Al1 As4 Li1 Si2 (I-4, No. 82) / HSE06 hybrid DFT / calculated least direct gap 1.76 eV / calculated band gap with spin-orbit coupling 1.69 eV
Rb3 S1 Se3 V1(001) slab (Pnma, No. 62), slab: large / the study of adsorption in HSE06 (starting from r2SCAN+rVV10's structures) / adsorption energy of H by HSE06 -0.14 eV
murdochite-type Ni₆MnO₈ (Fm-3m, No. 225) / r2SCAN+U (remark: the magnetic order is undecided) / net magnetic moment 0.20 μB per atom
Cs8 I8 O48 Po1 Sn7 (P3, No. 143) / the Bethe-Salpeter equation (on r2SCAN's bands) / binding energy of the lowest singlet exciton by the Bethe-Salpeter equation 0.781 eV / height of the lowest singlet exciton above the lowest triplet 340.1 meV
gamma-BiB₃O₆ / HSE06 hybrid DFT / calculated band gap 4.84 eV [expt.: BiB3O6 (C2): band gap = 4.55 eV (single crystal)]
LuNbNi6 (P-6m2) / a learned potential, on a structure that the potential relaxed and DFT didn't / volume by a learned potential, on a structure that it relaxed and DFT didn't 12.69 Å³ per atom / formation energy by a learned potential, on a structure that it relaxed and DFT didn't -0.324 eV per atom / energy above rivals by a learned potential, on a structure that it relaxed and DFT didn't 41 meV per atom
ZnGe(BO3)2 (R-3), (10-14) surface / r2SCAN meta-GGA / surface energy 0.89 J/m²
Ga1 Ge1 V1(001) slab (Fdd2, No. 43) / r2SCAN meta-GGA / surface energy 1.54 J/m²
C54 La7 (P-31m, No. 162) / r2SCAN+rVV10 / density 3.94 g/cm³ / energy above competing phases 24 meV/atom / cohesive energy 7.42 eV/atom / states at Fermi level 0.19 per eV per atom
Ni2InGa (P63/mmc) / r2SCAN meta-GGA / formation energy -0.29 eV per atom
N3 Ti4 (I4/mmm, No. 139) / r2SCAN meta-GGA / volume 10.8 Å³ per atom
Al1 Mg1 Pt2(110) slab (Fm-3m, No. 225), slab: large / r2SCAN meta-GGA / adsorption energy of CO by r2SCAN -1.04 eV